| Compound | Symmetry | Case | Method | Remark | Result | measured |
|---|---|---|---|---|---|---|
| 3C-SiC | F-43m | +2% biaxial strain in the (111) plane, other dimensions held | AM05 | without LO-TO splitting | highest zone-center phonon frequency 771 cm⁻¹ | unstrained SiC (3C (zinc blende), F-43m): highest zone-centre phonon = 797.5 cm⁻¹ (292 K, FTIR reflectance) |
| hexagonal Sc3CoCd | P63/mmc | - | mBEEF | - | theoretical band gap 0.00 eV | - |
| orthorhombic Ag3PS4 | Pmn21 | +6.75% shear strain between [001] and [010] | HSE06 | - | theoretical smallest direct gap 2.288 eV; energy relative to the unstrained cell 3.915 meV/atom; shear stress 0.849 GPa | unstrained Ag3PS4 (Pmn21): band gap = 2.43 eV (powder, diffuse reflectance) |
| monoclinic K2Li2HfSe4 | C2/m | - | r2SCAN | doubtful | hole mass (harmonic mean over directions) 0.598 m_e | - |
| orthorhombic Co2Pt2NiAl5 | Amm2 | - | HSE06 | - | theoretical band gap 0.00 eV | - |
| TiMn5Ge2 | P-4m2 | at 12 GPa | r2SCAN | doubtful | net magnetic moment 0.96 μB per atom | - |
| BaSiO3 | R-3m | +1.5% biaxial strain in the (0001) plane, other dimensions held | r2SCAN | doubtful: two programs disagree under PBEsol | energy relative to the unstrained cell 5.411 meV/atom | - |
| trigonal Fe3Co3Pt4 | P3m1 | - | EAM (force field) | - | volume 12.7 Å³ per atom | - |
| tetragonal CaMgMnGa2 | P4/mmm | - | PET-OMat-S (machine-learned potential) | - | volume 21.4 Å³ per atom | - |
| trigonal CF2O3S2 | P3121 | - | r2SCAN+D3(BJ) | - | lattice constant a 5.643 Å; lattice constant c 11.64 Å; density 2.517 g/cm³; mean distance to the nearest neighbour 1.441 Å | - |
| Pb3Cu2SSe4 | R3m | - | r2SCAN | - | density of states within about 0.2 eV of the Fermi level 0.448 states/eV per atom | - |
| orthorhombic LaZrAgN | Cmcm | - | r2SCAN | - | volume 19.6 Å³ per atom | - |